Simulation summary

Na5AgF6 (space group P2/m) by PBE0 → calculated E_gap 5.21 eV
SnGe3 (space group No. 160), -1.5% uniaxial strain parallel to [11-20] by DFT-LDA → calculated E_gap 0.00 eV
SnGeS4 (space group No. 82) by DFT-LDA (remark: doubtful: it relaxed to a cell whose proportions differ from the given one's by over 8%) → direction-averaged hole mass mh (harmonic mean) 0.454 m_0
LiMgNdHg (space group F-43m) by PET-OMat-S (machine-learned potential) (remark: not the ground state) → average volume per atom 24.3 Å^3/atom
Hf2ZrSe6, sheet by GLLB-SC → electron effective mass m* 0.36 m_0
YZnSn (space group No. 74) by GGA-PBE → average volume per atom 22.6 Å^3/atom
beta-tin Si (space group I41/amd) by SCC-DFTB (tight binding) → average volume per atom 16.6 Å^3/atom [measured: Si (Fd-3m): volume 20.02 Å³/atom (diffraction)]
Ba2TiRuO6 (space group No. 225), I4/m starting geometry by r²SCAN → total DOS at the Fermi energy 0.227 states/eV per atom, ΔE relative to Fm-3m 0.00 meV per atom
Sn (space group Pm-3m) by GGA-PBEsol → average DOS within approximately ±0.4 eV of the Fermi level 0.556 states/eV per atom
PbSi5N8 (space group R-3m) by GGA-PBE → K0 229 GPa
SrC2N2S2 (space group C2/c), -2.4% uniaxial strain along [010] by PET-OMat-S (machine-learned potential) → E_strain 1.054 meV per atom, applied uniaxial stress (σ > 0 for tension) -0.626 GPa
Hf2Zr3TiN6 (space group No. 8), +1.5% biaxial strain in (001), no Poisson relaxation by PET-MAD-S 1.6 (machine-learned potential) → E_strain 8.284 meV per atom, average of the two in-plane principal stresses (tension taken as positive) 7.336 GPa
Zn2GeSiN4 (space group Pc), +1% biaxial strain in the (100) plane, other dimensions held by HSE06@PBE → calculated direct gap Eg,dir 3.756 eV
NiAs-type chromium monoantimonide by optB88-vdW → average DOS within approximately ±0.2 eV of the Fermi level 0.584 states/eV per atom, Fermi velocity averaged over the Fermi surface 4.503 10⁵ m/s, spin polarisation in the vicinity of the Fermi level 26.78 %, largest on-site spin moment 2.832 Bohr magnetons [measured: ordered moment 2.7 μB (B8_1 (NiAs type), for Cr, given as 2S, below Neel point, neutron diffraction)]
ZrTi2Mo3N6 (space group No. 156) by SevenNet-l3i5 (machine-learned potential) → lowest q = 0 optical phonon frequency ν_opt (minus sign if imaginary) -75.01 cm-1
MgZnO2 (space group No. 166), +1% uniaxial strain parallel to [11-20] by HSE06+D3(BJ) → calculated direct gap Eg,dir 4.000 eV [measured: MgZnO2 (alloy, P63mc): band gap 4.5 eV (film)]
ZrSi4Ge5 (space group No. 119) by PET-OMAD-S (machine-learned potential) → E_f 0.13 eV/atom
InScAl2Sb4 (space group Pmm2) by PET-OMAD-S (machine-learned potential) (remark: without LO-TO splitting) → highest phonon wavenumber at q = 0 (without LO–TO splitting) 304 cm-1
HfZrC2 (space group No. 123) by rev-vdW-DF2 → calculated E_gap 0.00 eV
Ti4MoN5 (space group No. 187), in the W4MoN5 lattice by GGA-PBEsol → average DOS within approximately ±0.2 eV of the Fermi level 0.793 states/eV per atom
ZrSiC2 (space group R3m) by PET-OMat-S (machine-learned potential) → E_f 0.03 eV/atom
Hf3Si3N8 (space group R3) by PET-OMAD-S (machine-learned potential) → elastic stiffness constant C44 82.66 GPa, ν (Hill average) 0.302, polycrystalline longitudinal sound velocity 5.727 km/s, transverse sound velocity vt of the polycrystalline aggregate 3.049 km/s, Debye temperature ΘD from the average sound velocity 448.5 K
ZrSi2O6 (space group No. 5) by GGA-PBEsol → average volume per atom 15.7 Å^3/atom
ZrSi5C6 (space group No. 156) by GGA-PBE → electron effective mass m* 0.77 m_0
PtPdMg2 (space group No. 12) by GGA-PBE → calculated density 8.746 g cm⁻³, average nearest-neighbour interatomic distance 2.722 Å, length of lattice vector a 8.548 Å, cell parameter along the b axis 3.011 Å, unit-cell parameter c 5.270 Å, lattice angle β of the conventional cell 101.4 deg
K4PbI6 (space group No. 55), +3% uniaxial strain parallel to [001] by HSE06@PBE → calculated E_gap 3.70 eV
rock-salt potassium fluoride by r2SCAN+D3(BJ)-ATM → electron effective mass m* 0.54 m_0
TaMo3S8 (space group No. 25) by r2SCAN+D3(BJ) → average volume per atom 18.2 Å^3/atom
CsKMgSe2 (space group No. 115) by r²SCAN → average volume per atom 34.3 Å^3/atom
MnFe5Ni6 (space group No. 123) by MACE-MPA-0 (machine-learned potential) → elastic stiffness constant C44 117.2 GPa, ν (Hill average) 0.278, polycrystalline longitudinal sound velocity 5.741 km/s, transverse sound velocity vt of the polycrystalline aggregate 3.186 km/s, Debye temperature ΘD from the average sound velocity 469.0 K
InAl2As2Sb (space group Cm) by LAK → direction-averaged hole mass mh (harmonic mean) 0.198 m_0
carbon (C), sheet by LCBOP (force field) → lowest q = 0 optical phonon frequency ν_opt (minus sign if imaginary) 820.6 cm-1